DFT results

According to PBEsol, the (010) surface of RhCo2 in Immm (9.0 Å film) has a calculated band-gap energy of 0.00 eV.

According to PBEsol+D3(BJ), an atomically thin sheet of rhombohedral LuTlAsCl in No. 160 (number of layers: 4) (remark: doubtful) has an EA of 5.03 eV.

According to PBE, zinc-blende Si0.5Ge0.5 in No. 216 has a lattice parameter along the a axis of 5.598 angstrom, a crystallographic density Dx of 3.814 g cm⁻³, a mean NN distance of 2.424 angstrom and a mean Ge–neighbor distance (4 nearest neighbors) of 2.424 angstrom.

According to PBE+D3(BJ), an atomically thin sheet of monoclinic ordered Mg0.5Cd0.5I2 in No. 12 (1-layer) has a formation energy of -1.05 eV/atom.

According to PBEsol, the (001) surface plane of rutile vanadium dioxide in No. 136 (film thickness 4.2 Å) has a mean NN distance of 1.800 angstrom, a film thickness (nucleus to nucleus) of 2.709 angstrom and a shortest interatomic contact of 1.792 angstrom.

According to rev-vdW-DF2, a slab model of the (11-20) surface of barium disilicide (approximately 10 Å thick, with Y on the outermost Ba sites) has a mean density of states in a window of roughly ±0.2 eV centred on EF of 0.443 states/eV per atom.

According to PET-OMat-S (machine-learned potential), Au substituting for Cu (next to 2 Al, 4 Co and 8 Cu) in CoCu2Al in P4mm (1 in 16) has a ΔE_sub of 0.12 eV.

At the optB88-vdW level, the (100) surface plane of orthorhombic Ga5NP3As in No. 44 (film thickness 3.8 Å) shows a calculated band-gap energy of 0.57 eV.

At the LDA level, orthorhombic MoSeTe in No. 31 (remark: doubtful: it includes the strain energy of another functional's geometry) shows a formation energy of -0.42 eV/atom.

In the lab, ZrFe6Ge6 (P6/mmm) shows an ordered moment of 1.96 μB (for Fe, 2 K, powder neutron diffraction). At the TPSS level, hexagonal ZrFe6Ge6 in No. 191 shows a mean density of states in a window of roughly ±0.4 eV centred on EF of 0.819 states/eV per atom, a spin polarization P close to the Fermi level of -18.52 % and a maximum site-projected spin moment of 1.806 Bohr magnetons.

At the PBE level, an atomically thin sheet of monoclinic ZrSnSe4 in No. 10 (number of layers: 2) shows a mean density of states in a window of roughly ±0.2 eV centred on EF of 0.241 states/eV per atom.

At the BLYP level, the (010) surface plane of monoclinic FeTeS in No. 14 (film thickness 8.9 Å) (remark: doubtful) shows a work function φ of 4.19 eV.

According to PBEsol, the (100) surface of RuNbO4 in Cmmm (13.0 Å film) has a mean NN distance of 1.942 angstrom, a film thickness (nucleus to nucleus) of 12.30 angstrom and a shortest interatomic contact of 1.817 angstrom.

According to PW91, the (100) surface of Ta2Si in I4/mcm (9.2 Å film) has a mean density of states in a window of roughly ±0.2 eV centred on EF of 0.857 states/eV per atom.

At the r2SCAN level, the (100) surface plane of orthorhombic VWSi4 in No. 65 (film thickness 11.2 Å) shows a γ_surf of 2.31 J m-2.

According to PET-OMat-S (machine-learned potential), the (101) surface plane of tetragonal RbAu4In2 in No. 140 (film thickness 9.1 Å) has a γ_surf of 0.40 J m-2.

At the PW91 level, a neutral Si-on-Ge antisite (Si_Ge) (site 5 of 5) in monoclinic ordered Si0.5Ge2.5N4 in No. 6 (relative to the pure elements, supercell of 28 atoms) (remark: doubtful: it includes the strain energy of another functional's geometry) shows a defect formation energy of -2.72 eV.

In experiments on Ga (Cmce), the mean surface energy is 0.77 J/m² (293 K). According to r2SCAN, the (010) surface plane of gallium-I (film thickness 11.7 Å) (remark: doubtful: it includes the strain energy of another functional's geometry) has a γ_surf of 1.10 J m-2.

According to HSE06@PBE, the (100) surface plane of monoclinic ordered Si1.5Ge0.5C in No. 5 (film thickness 5.0 Å) has a calculated lowest direct bandgap of 0.820 eV.

According to LDA, the (11-20) surface plane of Bh CoPt (film thickness 6.7 Å) has a mean density of states in a window of roughly ±0.2 eV centred on EF of 1.489 states/eV per atom, a spin polarization P close to the Fermi level of -65.62 % and a maximum site-projected spin moment of 1.914 Bohr magnetons.

According to PET-MAD-S 1.6 (machine-learned potential), rhombohedral CsRbSBr3I3 in No. 160 has an atomic volume of 37.5 A^3/atom.

At the vdW-DF-cx level, a neutral Mo self-interstitial (Mo_i) in trigonal potassium aluminum molybdate in No. 164 (relative to the pure elements, supercell of 36 atoms) (remark: doubtful: it includes the strain energy of another functional's geometry) shows a defect formation energy of 4.27 eV.

According to r2SCAN, Sn substituting for Mo (site 2 of 2) in δ-MoN in P63mc (1 in 16) has a mean density of states in a window of roughly ±0.4 eV centred on EF of 0.417 states/eV per atom.

At the AM05 level, a neutral O self-interstitial (O_i) in orthorhombic Ge2N2O in No. 36 (relative to the pure elements, supercell of 30 atoms) (remark: doubtful: it includes the strain energy of another functional's geometry) shows a defect formation energy of 0.86 eV.

At the PET-OMat-S+D3(BJ) (machine-learned potential) level, Sb6Se2Te7 in C2/m (remark: without LO-TO splitting) shows a highest phonon wavenumber at q = 0 (without LO–TO splitting) of 167 cm^-1.

At the MACE-MPA-0 (machine-learned potential) level, the (100) surface plane of monoclinic magnesium metasilicate in No. 12 (film thickness 18.8 Å) shows a γ_surf of 0.20 J m-2.

At the PBE level, the (110) surface plane of tetragonal MnCoCuAl in No. 99 (film thickness 4.2 Å) (remark: not the ground state) shows a mean density of states in a window of roughly ±0.2 eV centred on EF of 0.711 states/eV per atom, a spin polarization P close to the Fermi level of -23.26 % and a maximum site-projected spin moment of 3.358 Bohr magnetons.

According to r2SCAN, monoclinic ordered Sn0.25Si0.25Ge0.5 in No. 8 (remark: doubtful: it includes the strain energy of another functional's geometry) has a ΔE_mix vs. R3m SnSi3 and R3m SnGe3 of 2.180 meV per atom.

According to PBE, H2YGaO4 in Pm has a transverse elastic wave velocity in the polycrystal of 2.964 km s⁻¹ and a Debye temperature from elastic constants of 460.4 K.

According to RPBE, triclinic ReSb4 in No. 2 has a mean density of states in a window of roughly ±0.4 eV centred on EF of 0.459 states/eV per atom.

According to PBE, BaCaTiNbO6 in P4mm has a mean density of states in a window of roughly ±0.4 eV centred on EF of 0.214 states/eV per atom.

At the LDA level, Na7LiB4O10 in P1 (remark: doubtful) shows a hole effective mass (harmonic mean over directions) of 6.512 m0.